DFT results

triclinic InNH₅OF₄ (space group P1̄), neutral vacant H site (Vac_H) (site 3 of 5), cell size N_atoms = 24 by TASK => calculated largest eigenvalue gap in the neighborhood of the Fermi level 4.271 eV, calculated HOMO-LUMO gap 3.004 eV
gittinsite (ZrCaSi₂O₇), Al on the Si site (Al_Si), 1 out of 6 by r2SCAN meta-GGA => calculated largest eigenvalue gap in the neighborhood of the Fermi level 4.756 eV, calculated HOMO-LUMO gap 0.552 eV
tetragonal Be₂SrPAs (space group I4mm), neutral vacant Be site (Vac_Be), cell size N_atoms = 25 by HSE06 hybrid DFT (remark: doubtful: the moment doesn't fit the electron count, so bands are partly filled on this k-mesh) => calculated largest eigenvalue gap in the neighborhood of the Fermi level 0.951 eV, calculated HOMO-LUMO gap 0.000 eV, net spin magnetic moment per cell 0.999 μB, largest local magnetic moment (spin contribution) 0.120 μB
monoclinic CdAgKS₂ (space group P2/c), neutral Cd interstitial (Cdᵢ), cell size N_atoms = 30 by DD-r2SCANH => calculated largest eigenvalue gap in the neighborhood of the Fermi level 2.192 eV, calculated HOMO-LUMO gap 2.192 eV [measured: undoped CdAgKS2 (alloy, P-3m1): band gap 1.92 eV (diffuse reflectance)]
Mg2CdZnSe4 (space group P3m1) by HSE06 hybrid DFT => calculated largest eigenvalue gap in the neighborhood of the Fermi level 2.295 eV, calculated HOMO-LUMO gap 2.295 eV
stannite ZnCu₂SiTe₄, Sc on the Zn site (Sc_Zn), 1 out of 5 by HSE06 hybrid DFT => calculated largest eigenvalue gap in the neighborhood of the Fermi level 1.104 eV, calculated HOMO-LUMO gap 0.000 eV [measured: undoped ZnCu2SiTe4 (tetragonal, I-42m): band gap 1.47 eV]
orthorhombic lanthanum gallium oxide, Pr on the La site (Pr_La), 1 out of 8 by HSE06 hybrid DFT (remark: doubtful) => calculated largest eigenvalue gap in the neighborhood of the Fermi level 4.986 eV [measured: undoped LaGaO3 (orthorhombic perovskite, Pnma): band gap 4.4 eV]
monoclinic HfBa₂Se₄ (space group P2₁/m), Ta on the Hf site (Ta_Hf), 1 out of 4 by DD-RSH-CAM => calculated largest eigenvalue gap in the neighborhood of the Fermi level 1.876 eV, calculated HOMO-LUMO gap 1.787 eV, net spin magnetic moment per cell 1 μB, largest local magnetic moment (spin contribution) 0.642 μB
TlCdF2Cl (space group P4mm), Br substituting for Cl, 16.7% Br by GW (G₀W₀@r2SCAN) => calculated largest eigenvalue gap in the neighborhood of the Fermi level 4.559 eV, calculated HOMO-LUMO gap 4.559 eV
zinc metagermanate ilmenite, Ag on the Ge site (Ag_Ge), 1 out of 8 by DFT (PBEsol) => calculated largest eigenvalue gap in the neighborhood of the Fermi level 1.031 eV, calculated HOMO-LUMO gap 0.000 eV
rhombohedral PbB₂ZrO₆ (space group R3̄), Bi on the Pb site (Bi_Pb), 1 out of 7 by r2SCAN+rVV10 => calculated largest eigenvalue gap in the neighborhood of the Fermi level 3.460 eV, calculated HOMO-LUMO gap 0.000 eV
rhombohedral In₂Sb₂S₃Te₃ (space group R3m) by TASK => calculated largest eigenvalue gap in the neighborhood of the Fermi level 0.829 eV, calculated HOMO-LUMO gap 0.829 eV
karrooite (magnesium dititanate) (space group Cmcm) by HSE06 hybrid DFT => calculated largest eigenvalue gap in the neighborhood of the Fermi level 4.484 eV, calculated HOMO-LUMO gap 4.484 eV [measured: band gap 3.6 eV (298 K)]
triclinic Al₂Ga₂NP₃ (space group P1), neutral Ga on the P site (Ga_P) (site 3 of 3), cell size N_atoms = 32 by HISS => calculated largest eigenvalue gap in the neighborhood of the Fermi level 0.516 eV, calculated HOMO-LUMO gap 0.516 eV
monoclinic PtTiS₃Se (space group Cm) by HSE06+D3(BJ) => calculated largest eigenvalue gap in the neighborhood of the Fermi level 0.981 eV, calculated HOMO-LUMO gap 0.981 eV
monoclinic Na₂HSI (space group P2₁/m), Cl on the S site (Cl_S), 1 out of 8 by HSE06 hybrid DFT => calculated largest eigenvalue gap in the neighborhood of the Fermi level 2.567 eV, calculated HOMO-LUMO gap 2.567 eV, net spin magnetic moment per cell 1 μB
rhombohedral RuLa₂SrO₆ (space group R3̄), neutral vacant O site (Vac_O), cell size N_atoms = 30 by DFT (PBEsol) (remark: doubtful) => calculated largest eigenvalue gap in the neighborhood of the Fermi level 1.283 eV
monoclinic V₃BaO₈ (space group P2₁/m), K on the Ba site (K_Ba), 1 out of 4 by PBE0 (remark: doubtful) => calculated largest eigenvalue gap in the neighborhood of the Fermi level 1.571 eV
monoclinic ordered In₀.₆₂₅Al₀.₃₇₅N (space group Pm), S on the N site (S_N) (site 1 of 6), 1 out of 16 by DFT-LDA => calculated largest eigenvalue gap in the neighborhood of the Fermi level 0.853 eV, calculated HOMO-LUMO gap 0.000 eV
wurtzite-stannite HgCu₂SiS₄, Ti on the Hg site (Ti_Hg), 1 out of 4 by HSE06 hybrid DFT (remark: doubtful) => calculated largest eigenvalue gap in the neighborhood of the Fermi level 1.197 eV
tetragonal Al₂HgS₄ (space group I4̄), neutral vacant Al site (Vac_Al) (site 1 of 2), cell size N_atoms = 35 by DFT (PBEsol) => calculated largest eigenvalue gap in the neighborhood of the Fermi level 1.362 eV, calculated HOMO-LUMO gap 0.000 eV
monoclinic Ta₂Zn₃O₈ (space group C2/c), Sc on the Zn site (Sc_Zn) (site 2 of 2), 1 out of 6 by HISS => calculated largest eigenvalue gap in the neighborhood of the Fermi level 4.607 eV, calculated HOMO-LUMO gap 1.690 eV, net spin magnetic moment per cell 1 μB [measured: undoped Ta2Zn3O8 (C2/c): band gap 4.5 eV (powder, UV-Vis diffuse reflectance)]
monoclinic Li₈TeSe₃O₁₆ (space group P2), neutral vacant Li site (Vac_Li) (site 2 of 5), cell size N_atoms = 28 by RS-DDH => calculated largest eigenvalue gap in the neighborhood of the Fermi level 3.147 eV, calculated HOMO-LUMO gap 3.147 eV, net spin magnetic moment per cell 1 μB, largest local magnetic moment (spin contribution) 0.691 μB
monoclinic Cd₂Si₂PAs₃ (space group C2) by CAM-B3LYP => calculated largest eigenvalue gap in the neighborhood of the Fermi level 4.230 eV, calculated HOMO-LUMO gap 4.230 eV
Zr3Si5C8 (space group P3m1), As substituting for C (site 5 of 8), 1 in 24 by r2SCAN meta-GGA => calculated largest eigenvalue gap in the neighborhood of the Fermi level 0.830 eV, calculated HOMO-LUMO gap 0.000 eV
SrSnP2O8 (space group P-3), neutral Cu interstitial, 36-atom cell by DFT (PBEsol) (remark: doubtful) => calculated largest eigenvalue gap in the neighborhood of the Fermi level 1.708 eV [measured: undoped SrSnP2O8 (phase not stated): optical gap 3.76 eV (UV absorption edge, UV-Vis absorption)]
Ag2CdSiS4 (space group Pmn21), Co substituting for Cd, 1 in 4 by HSE06 hybrid DFT => calculated largest eigenvalue gap in the neighborhood of the Fermi level 2.259 eV, calculated HOMO-LUMO gap 2.259 eV, net spin magnetic moment per cell 3 μB, largest local magnetic moment (spin contribution) 2.605 μB [measured: undoped Ag2CdSiS4 (Pmn21): band gap 2.56 eV (powder, diffuse reflectance)]
chalcopyrite zinc germanium diarsenide, Cr on the Ge site (Cr_Ge), 1 out of 8 by HSE06 hybrid DFT => calculated largest eigenvalue gap in the neighborhood of the Fermi level 0.474 eV, calculated HOMO-LUMO gap 0.474 eV, net spin magnetic moment per cell 2 μB, largest local magnetic moment (spin contribution) 2.948 μB [measured: undoped ZnGeAs2 (I-42d): band gap 1.15 eV]
chalcopyrite silver thioaluminate, Pd on the Al site (Pd_Al), 1 out of 8 by DD-RSH-CAM (remark: doubtful) => calculated largest eigenvalue gap in the neighborhood of the Fermi level 1.680 eV [measured: undoped AgAlS2 (I-42d): band gap 3.13 eV (single crystal, room-temperature gap)]
cubic zirconium pyrovanadate (space group Pa3̄), Br on the O site (Br_O) (next to 1 V), 1 out of 28 by r2SCAN+D3(BJ)-ATM (remark: doubtful) => calculated largest eigenvalue gap in the neighborhood of the Fermi level 2.235 eV [measured: undoped ZrV2O7 (Pa-3): optical gap 2.05 eV (ceramic, 298 K, UV-vis absorption)]
orthorhombic molybdenum(III) iodide (space group Pmmn) by r2SCAN+rVV10 => calculated largest eigenvalue gap in the neighborhood of the Fermi level 1.734 eV, calculated HOMO-LUMO gap 1.734 eV
cubic SnFrBr₃ (space group Pm3̄m), neutral vacant Br site (Vac_Br), cell size N_atoms = 35 by HSE06 hybrid DFT => calculated largest eigenvalue gap in the neighborhood of the Fermi level 1.165 eV, calculated HOMO-LUMO gap 0.000 eV